Calculated properties

## K₂Ti₄F₁₃ [I4mm]
r²SCAN+U results
D_calc: 3.26 g/cm³

## marcasite-type OsP₂
r²SCAN results
bulk modulus K: 223 GPa

## chalcopyrite TlCuS₂ [I4̄2d]
HSE results
calculated electronic band gap: 0.00 eV

## Y₂GeI₂ [R3̄m]
r²SCAN+rVV10 results
D_calc: 5.16 g/cm³
ΔE vs. competing phases: -57 meV/atom
atomisation energy per atom: 4.58 eV atom⁻¹

## Cd₂Mn₃O₈ [C2/m]
PBE+U results
total magnetic moment per atom: 0.69 Bohr magnetons per atom

## CuCr₂S₃Cl [R3̄m]
GGA-PBE results
total magnetic moment per atom: 0.00 Bohr magnetons per atom
experimental value: CuCr2S3Cl (spinel, Fd-3m): saturation moment per atom = 0.734 μB

## W₅AlC₆ [R3̄m]
GGA-PBE results
total magnetic moment per atom: 0.00 Bohr magnetons per atom

## VMnOsGe [F4̄3m]
r²SCAN results
total magnetic moment per atom: 0.11 Bohr magnetons per atom

## MgRuIrSi [F4̄3m]
r²SCAN results
total magnetic moment per atom: 0.00 Bohr magnetons per atom

## ThPa₈Co₆ [R3̄]
r²SCAN results
D_calc: 13.88 g/cm³
ΔE vs. competing phases: 52 meV/atom
atomisation energy per atom: 5.82 eV atom⁻¹
density of states at the Fermi level: 1.07 per eV per atom

## Fr₃SnBr₅ [Pnma]
r²SCAN+rVV10 results
D_calc: 5.05 g/cm³
ΔE vs. competing phases: 31 meV/atom

## BaReO₄Cl [Pmn2₁]
r²SCAN+rVV10 results
mean atomic volume: 18.1 Å3/atom

## P₂O₂Cl₂F₂ [P2₁/m]
r²SCAN+D4 results
D_calc: 2.16 g/cm³
ΔE vs. competing phases: 65 meV/atom

## BaMg₂Bi₂ [P3̄m1]
HSEsol results
mean atomic volume: 33.2 Å3/atom
experimental value: volume = 33.63 Å³/atom (diffraction)

## NaYNiRuO₆ [Pc]
r²SCAN+U results
formation energy per atom: -1.97 eV atom⁻¹

## Cs₂FeTiO₄ [Cmc2₁]
r²SCAN+U results
total magnetic moment per atom: 0.00 Bohr magnetons per atom